Crystal & Space group & Case & Functional & Remark & Result & observed \\
\hline
KLiTaNbO6 & R3 & - & r2SCAN & doubtful: it includes the strain energy of another functional's geometry & E_form -2.74 eV/atom & - \\
Si2GeN4 & P21/m, no. 11 & [010] axis strained uniaxially by +1% & GFN1-xTB (tight binding) & - & electron effective mass m* 0.98 m0 & - \\
cubic perovskite lead metastannate & Pm-3m, no. 221 & - & PBE & - & ν_VRH 0.252; polycrystalline longitudinal sound velocity 5.231 km s⁻¹; transverse acoustic velocity v_T in polycrystalline form 3.011 km s⁻¹; Θ_D (elastic) 410.4 K & - \\
Sr3Fe2O5Br2 & I4/mmm & - & LDA & - & electronic density of states near the Fermi level (within about 0.4 eV) 0.357 states/eV per atom; spin polarization near E_F -25.49 %; maximum spin magnetic moment on a single atom 3.185 μB & ordered moment = 4.08 μB (for Fe, 4 K, neutron powder diffraction) \\
AlInGa2P3As & Ima2 & - & LDA & doubtful: it includes the strain energy of another functional's geometry & relative energy vs. Pm ordering -5.581 meV/atom & - \\
YNbO4 & Cmmm & - & PBE & - & bulk elastic modulus 168 GPa & - \\
TaMoRhCo & Pmmm, no. 47 & at p = 7.5 GPa & WC & - & theoretical band gap 0.00 eV & - \\
CdHgZnTe3 & Cm & Cm order with 57% unlike pairs & PBE & - & ρ_calc 6.237 g/cm3; mean NN distance 2.737 Å; a 7.930 Å; b 13.70 Å; unit-cell edge length c 7.928 Å; angle between the a and c axes of the conventional cell 109.8 degrees & - \\
Y2BiO2 & I4/mmm, no. 139 & (001) in-plane biaxial strain of +1.5%, no out-of-plane cell relaxation & PBEsol & - & strain energy E_s 5.737 meV/atom; mean in-plane stress σ_∥ (positive = tensile) 3.006 GPa & - \\
Ba2Ta2O7 & Imma, no. 74 & - & PBE & - & V/N 15.1 A^3/atom & - \\
ordered In0.5Ga0.5Te & I222, no. 23 & (100) in-plane biaxial strain of +2%, no out-of-plane cell relaxation & PBE & - & mean NN distance 2.912 Å; shortest bond length from In to its first coordination sphere 2.846 Å; d_max from In to its first coordination shell 3.646 Å & - \\
Nb3WNi4Si4 & Pm, no. 6 & -0.8% (001) biaxial strain & PBEsol & - & V/N 12.9 A^3/atom & - \\
TiPtSi & F-43m & on the lattice of HfPtSi & PBE & - & theoretical band gap 0.83 eV & - \\
Hf3As2S3 & P-62m, no. 189 & - & PBEsol & - & ρ_calc 8.220 g/cm3; mean NN distance 2.556 Å; a 7.095 Å; unit-cell edge length c 3.622 Å; average of the 6 shortest interatomic distances from the As site 2.831 Å & - \\
ordered Ga0.5Al0.5P0.75As0.25 & Cm, no. 8 & - & LDA & doubtful: it includes the strain energy of another functional's geometry & E_form -0.44 eV/atom & - \\
SnSi4Ge5 & Imm2 & +2% biaxial strain in the (001) plane & r2SCAN & - & V/N 23.1 A^3/atom & - \\